With HSE03, we obtain for a 2D form of MoW2S6 (+4.8% uniaxial strain along a shortest lattice vector, other dimensions held) an ionization energy of 6.03 eV. Calculations on AlLaH6 in R-3m, No. 166 with DFT (PBEsol) yield an a-axis length of 6.435 Å, a c of 6.248 Å, a crystal density of 3.823 g/cc, a mean nearest-neighbour distance of 1.817 Å, a smallest first-neighbour distance of lanthanum of 2.389 Å and a distance from La to its farthest first-shell neighbor of 2.406 Å. Experimentally, it has a = 6.514, c = 6.327 Å (synchrotron powder XRD). Calculations on NiCoMn in P3m1, No. 156 (+3% biaxial strain in the (0001) plane, other dimensions held) with DFT-LDA (remark: doubtful) yield a net magnetization of 0.00 μB/atom. Calculations on ordered ZnS0.8Te0.2 in I-4m2, No. 119 with PET-OMat-S (machine-learned potential) yield a lowest q = 0 optical phonon frequency ν_opt (minus sign if imaginary) of 47.55 cm-1. With PET-OMAD-S (machine-learned potential), we obtain for ordered Mg0.25Cd0.25Zn0.5O in P3m1, No. 156 an average volume per atom of 12.8 Å³/atom. With PET-OMat-S+D3(BJ) (machine-learned potential), we obtain for ordered In0.4Ga0.6Sb in I-4m2, No. 119 an average volume per atom of 31.2 Å³/atom. With r2SCAN meta-GGA, we obtain for Li2HgI4 in I-4 a formation energy per atom of -1.09 eV atom⁻¹. With DFT (PBEsol), we obtain for Sn2GeSiO8 in I-4 a formation energy per atom of -1.90 eV atom⁻¹. With SevenNet-l3i5 (machine-learned potential), we obtain for Ta4MoC5 in R-3m a formation energy per atom of -0.49 eV atom⁻¹. Calculations on a 2D form of lead titanate with DFT-LDA (remark: doubtful) yield an ionization energy of 5.20 eV. Calculations on Si2CO6 in C2, No. 5 (at 5 GPa) with MACE-MPA-0 (machine-learned potential) yield an average volume per atom of 10.2 Å³/atom. With MACE-MPA-0 (machine-learned potential), we obtain for InCu3O2 in R-3m (remark: doubtful: it relaxed to a cell whose proportions differ from the given one's by over 8%) an average volume per atom of 16.0 Å³/atom.